monoclinic Li2ZrO3 (C2/c), (010) surface, 9.1 Å film; PBE; electron affinity χ 2.40 eV
hexagonal molybdenum ditelluride, 2D slab, 3 monolayers; SCAN; electron affinity χ 3.96 eV; vs measured: MoTe2 (P63/mmc): electron affinity = 4.14 eV (film, 5.6 nm, UPS valence edge combined with the Tauc gap)
MgO (Fm-3m), (110) surface, 7.4 Å film; rev-vdW-DF2; electron affinity χ 3.14 eV; vs measured: MgO (rocksalt, Fm-3m): electron affinity = 0.85 eV (300 K)
zinc-blende SiGe (F-43m), (110) surface, 9.9 Å film, hydrogen-capped; BLYP; electron affinity χ 3.15 eV